DFT results

crystal, space group, system, functional, remark, volume [Å³/atom], measured
ordered In0.5Ga0.5As0.75Sb0.25, Fmm2, -, HSE03, doubtful: the cell may not be fully relaxed, 27, -
ordered Mg0.2Cd0.4Hg0.4Te, C2/m, at 2 gigapascals, SevenNet-l3i5 (machine-learned potential), -, 28, -
V-Au compound VAu2, Cmcm, +3.6% isotropic strain within the (010) plane, DFT-PBEsol, -, 17, unstrained VAu2 (Cmcm): volume = 15.93 Å³/atom (diffraction)
W2Mo2CrC5, Amm2, -4.5% biaxial strain in the (001) plane, PET-OMat-S (machine-learned potential), -, 9, -
Cr-Ru-Fe compound CrRuFe2, P4/mmm, -, revTPSS, doubtful, 12, -
Hf4C3O, R-3m, -, DFT-HSE06, -, 12, -
indium bismuth telluride InBiTe, Pnma, -, PET-OMat-S (machine-learned potential), doubtful: it relaxed to a cell whose proportions differ from the given one's by over 8%, 37, -
C16H6S6, C2/c, at 1.5 gigapascals, r²SCAN+D4, -, 12, "C16H6S6 (C2/c) at ambient pressure: volume = 12.73 Å³/atom (160 K, diffraction)"
W-Pt compound WPt7, I4/mmm, -, DFT-r2SCAN, -, 15, -
Ag-Sn-Bi compound AgSnBi, P-43m, -, DFT-r2SCAN, -, 27, -
Pd7Al, I4/mmm, -, MEAM (force field), -, 14, -
Zn3Sn3Se4Te2, C2/m, -, DFT-r2SCAN, -, 25, -
ordered Mg0.4Cd0.6Se0.6Te0.4, R3m, -1.5% isotropic strain within the (10-10) plane, DFT-PBEsol, -, 29, -
CaInVF6, P312, -1% uniaxial strain along [0001], DFT-PBEsol, -, 17, -
magnesium tin selenide Mg3SnSe4, I-42m, -, DFT-PBEsol, -, 29, -
FeIn2SnO6, R-3, spins alternating (0001) planes, DFT-PBEsol, -, 12, -
manganese silver indium telluride MnAgIn2Te4, I-42m, -, PET-OMat-S (machine-learned potential), -, 35, -
cobalt palladium selenide Co2PdSe4, P-1, P-1-ordered, DFT-PBEsol, -, 17, -
Mg2AgAl, P63/mmc, -, DFT (LDA), -, 19, -
strontium beryllium silicide SrBeSi, Pnma, -, DFT-r2SCAN, -, 23, -
Sr2CuGe, R3m, -, MACE-MPA-0 (machine-learned potential), -, 33, -
cubic calcium titanium oxide, -, -, DFT-PBEsol, -, 11, CaTiO3 (Pnma): volume = 11.18 Å³/atom (diffraction)
CoPtNi2Si4, I4mm, -2.4% biaxial strain in the (001) plane, r²SCAN+rVV10+SOC, -, 12, -
OsO2F4, P61, +0.5% isotropic strain within the (0001) plane, r²SCAN+rVV10+SOC, -, 13, -